Formula, Space group, System, Functional, Remark, Result, observed
MgZnO2, P3m1, "+4.5% uniaxial strain along [0001], other dimensions held", PBEsol, doubtful, direction-averaged hole mass m_h (harmonic mean) 0.728 m0, -
monoclinic SiO₂ (silicon(IV) oxide), #9, -, MACE-MPA-0 (machine-learned potential), -, E_f -2.98 eV atom⁻¹, "formation enthalpy -907.4 kJ/mol (298.15 K, assessed thermochemical data)"
rhombohedral ordered In₀.₅Al₀.₅N, #160, (0001) plane strained biaxially by +0.8%, r²SCAN, -, direction-averaged hole mass m_h (harmonic mean) 0.412 m0; E_strained − E_unstrained 1.717 meV per atom; average in-plane stress (tensile positive) 2.756 GPa, -
diamond (carbon), -, under 6 GPa, PBE, without LO-TO splitting, highest Γ-point phonon frequency 1310 cm-1, "C (diamond, Fd-3m) at ambient pressure: highest zone-centre phonon 1332 cm⁻¹ (single crystal, T2g, Raman)"
tetragonal ScNi₂Si₂ (scandium nickel silicide), #139, -, LDA, -, density of states N(E) averaged over approximately E_F ± 0.2 eV 0.684 states/eV per atom, -
tetragonal ordered Sc₀.₅In₀.₅N, #115, "under uniaxial strain of +2.4% in the [001] direction, other dimensions fixed", PBEsol, -, mean nearest-neighbour distance 2.123 Å; minimum first-shell distance around N 2.104 Å; maximum distance from N to its first-shell neighbors 2.179 Å, -
trigonal IrRhPt₂ intermetallic, #156, -, PBEsol, -, "C13 211.2 GPa; C33 473.7 GPa; C44 74.14 GPa; direction-averaged Drude plasma frequency 6.702 eV; in-plane Drude plasma frequency 7.342 eV; bare c-axis plasma frequency ω_p,c 5.191 eV", -
cubic ordered Nb₀.₅Ta₀.₅Mo, #225, -, r²SCAN, -, E_f -0.16 eV atom⁻¹, -
Li4ZnCd3As4, P-43m, -, PBEsol, -, incompressibility 54 GPa, -
hexagonal ordered Ta₀.₅Nb₀.₅ZrN₂, #187, -, PET-MAD-S 1.6 (machine-learned potential), -, E_f -1.65 eV atom⁻¹, -
rhombohedral AgBiSe2, R-3m, -, PBEsol, -, frequency of the lowest Γ-point optical mode (negative values denote imaginary frequencies) 69.32 cm-1, -
trigonal HgMg₂S₃ (mercury magnesium sulfide), #156, -, GLLB-SC, -, effective mass of electrons 0.22 m0, -